Benchmark for C14H22CuN4 (P-1)

### Volume
| source | value | notes |
|---|---|---|
| expt. | 8.91 Å³/atom | 173 K, diffraction |
| r2SCAN+D3(BJ) | 8.096 Å³/atom | calculated |
| rVV10 | 8.174 Å³/atom | calculated |
| r2SCAN+D3(BJ)-ATM | 8.2 Å³/atom | calculated |